{"compound": "intermetallic Ir3Ga", "space_group": "I4/mmm, #139", "method": "HSE", "calculated VBM–CBM gap [eV]": 0.0}
{"compound": "MnO8P2Pb", "space_group": "C2/m, #12", "method": "r²SCAN+U", "calculated VBM–CBM gap [eV]": 2.1}
{"compound": "Cu2MgMn4O24P6", "space_group": "P1, #1", "method": "HSE", "calculated VBM–CBM gap [eV]": 2.9}
{"compound": "Mg2TaN3 (magnesium tantalum nitride)", "space_group": "C2/c, #15", "method": "HSE", "calculated VBM–CBM gap [eV]": 2.7}
{"compound": "Mn2O11P3", "space_group": "P-1, #2", "method": "HSE", "calculated VBM–CBM gap [eV]": 1.8}
{"compound": "Pd5Pt3", "space_group": "R-3m", "method": "HSE", "calculated VBM–CBM gap [eV]": 0.0}
{"compound": "AuPSc4Se2", "space_group": "P2/m, #10", "method": "r²SCAN", "calculated VBM–CBM gap [eV]": 0.0}
{"compound": "C12H30IN6NaO6", "space_group": "R-3", "method": "r²SCAN+rVV10", "calculated VBM–CBM gap [eV]": 4.1}
{"compound": "Rb2PbSn2S4", "space_group": "C2/m", "method": "HSE", "calculated VBM–CBM gap [eV]": 1.3}
{"compound": "Na2YUTe4 (sodium yttrium uranium telluride)", "space_group": "P2/m, #10", "method": "HSE", "calculated VBM–CBM gap [eV]": 0.8}
{"compound": "Na2IrCuH6 (sodium iridium copper hydride)", "space_group": "P-3m1, #164", "method": "HSE", "calculated VBM–CBM gap [eV]": 2.5}
{"compound": "CdC10N2H8Br2", "space_group": "Cmmm", "method": "r²SCAN+rVV10", "calculated VBM–CBM gap [eV]": 2.3}
{"compound": "As2Pd8Te", "space_group": "C2/m, #12", "method": "HSE", "calculated VBM–CBM gap [eV]": 0.0}
{"compound": "O9Sb3Y", "space_group": "Cmcm, #63", "method": "HSE", "calculated VBM–CBM gap [eV]": 3.5}
{"compound": "Ag2AsNaO4", "space_group": "I-42m, #121", "method": "HSE", "calculated VBM–CBM gap [eV]": 2.2}
{"compound": "SrDy2S4 (strontium dysprosium sulfide)", "space_group": "Pnma, #62", "method": "HSE", "remark": "4f levels left out", "calculated VBM–CBM gap [eV]": 2.7}
{"compound": "AsOPuSe2", "space_group": "Pccm, #49", "method": "HSE", "calculated VBM–CBM gap [eV]": 0.0}
{"compound": "Sr2Pb2Cu3CmO8", "space_group": "P2/m", "method": "HSE", "calculated VBM–CBM gap [eV]": 2.1}
{"compound": "ZrIrAl", "space_group": "P-62m", "method": "r²SCAN", "calculated VBM–CBM gap [eV]": 0.0}
{"compound": "Ba3CrN3 (barium chromium nitride)", "space_group": "Cmcm, #63", "method": "HSE", "calculated VBM–CBM gap [eV]": 0.1}
{"compound": "Au4Ga3Sb3 (gold gallium antimonide)", "space_group": "P3m1, #156", "method": "HSE", "calculated VBM–CBM gap [eV]": 0.0}
{"compound": "VW6Mo", "space_group": "P4/mmm", "method": "r²SCAN", "calculated VBM–CBM gap [eV]": 0.0}
{"compound": "La2CrO6 (lanthanum chromium oxide)", "space_group": "C2/c, #15", "method": "r²SCAN", "calculated VBM–CBM gap [eV]": 2.3, "measured": "band gap = 2.39 eV (powder, diffuse reflectance absorption edge)"}
{"compound": "Rb3Cu2HgCl9 (rubidium copper mercury chloride)", "space_group": "P-3m1, #164", "method": "HSE", "calculated VBM–CBM gap [eV]": 0.4}
{"compound": "FrYCuS3", "space_group": "Cmcm", "method": "r²SCAN+rVV10", "calculated VBM–CBM gap [eV]": 0.0}
{"compound": "La3Pd2AgIn3", "space_group": "P-62m", "method": "r²SCAN", "calculated VBM–CBM gap [eV]": 0.0}
{"compound": "HgBr2", "space_group": "P-3m1", "method": "HSE", "calculated VBM–CBM gap [eV]": 2.6, "measured": "HgBr2 (Cmc21): band gap = 3.5 eV (end member of Hg(BrxI1-x)2)"}
{"compound": "RbBeUS4 (rubidium beryllium uranium sulfide)", "space_group": "P21/m, #11", "method": "HSE", "calculated VBM–CBM gap [eV]": 1.0}
{"compound": "Rb3NaSc2Cl9 (rubidium sodium scandium chloride)", "space_group": "P-3m1, #164", "method": "HSE", "calculated VBM–CBM gap [eV]": 0.0}
{"compound": "Y6SbTe3Se2", "space_group": "C2/m", "method": "r²SCAN+rVV10", "calculated VBM–CBM gap [eV]": 0.0}
{"compound": "LiCoRhF6 (lithium cobalt rhodium fluoride)", "space_group": "P42nm, #102", "method": "HSE", "calculated VBM–CBM gap [eV]": 4.0}
{"compound": "scheelite-type AgTcO4", "space_group": "I41/a", "method": "HSE", "calculated VBM–CBM gap [eV]": 2.8}